First-principles data

At the r2SCAN level, Sn on the Si site (Sn_Si) in B20 NiSi (25% Sn-doped) shows a density of electronic states g(E) within roughly 0.4 eV on either side of the Fermi level of 0.396 states/eV per atom.

At the r2SCAN level, PuSb (space group Fm-3m) shows an atomic volume of 31.3 Å^3/atom. When PuSb (Fm-3m) is measured, the volume is 30.15 Å³/atom (diffraction).

At the HSE06 level, a neutral Pt vacancy (V_Pt) (site 1 of 7) in monoclinic Pt11In5 (space group P2/m) (32-atom simulation cell) shows a density of electronic states g(E) within roughly 0.4 eV on either side of the Fermi level of 0.317 states/eV per atom.

At the r2SCAN+D3(BJ) level, monoclinic PdPtGe2S8 (space group C2/m) shows a formation energy of -0.44 eV/atom.

At the BEEF-vdW level, the (110) surface of Ti4AgZn (space group P4/mmm) (4.2 Å film) shows a density of electronic states g(E) within roughly 0.2 eV on either side of the Fermi level of 1.497 states/eV per atom.

According to r2SCAN+D3(BJ), trigonal SrH2S2 (space group P-3m1) has a lattice constant a of 4.621 angstrom and a c-axis lattice parameter of 5.842 angstrom.

According to SOGGA, a neutral Ti vacancy in Lu2Ti2O7 (space group C2/m) (33-atom cell, from the pure elements) (remark: doubtful: it includes the strain energy of another functional's geometry) has an E_f of 16.44 eV.

At the rev-vdW-DF2 level, a neutral native Sn interstitial (Sn_i) in monoclinic CuIn2Sn2 (space group C2/c) (30-atom simulation cell) shows a density of electronic states g(E) within roughly 0.4 eV on either side of the Fermi level of 0.419 states/eV per atom.

According to N12, Si substituting for C in Sc4C2SSe (space group P-6m2) (1 in 8) (remark: doubtful: it includes the strain energy of another functional's geometry) has a substitution energy E_sub of 0.96 eV.

At the r2SCAN level, a neutral Ag-on-Al antisite (Ag_Al) (site 1 of 2) in tetragonal TiAgAl2 (space group I-4m2) (36-atom simulation cell) shows a density of electronic states g(E) within roughly 0.4 eV on either side of the Fermi level of 0.759 states/eV per atom.

According to PBEsol, monoclinic ordered Ta0.5Nb1.5O5 (space group Pm) has a mixing enthalpy with respect to Pbam Ta2O5 and Pbam Nb2O5 of 0.611 meV atom⁻¹.

At the optB88-vdW level, Hf3Ta2S5Se5 (space group P3m1) shows a density of electronic states g(E) within roughly 0.4 eV on either side of the Fermi level of 0.323 states/eV per atom.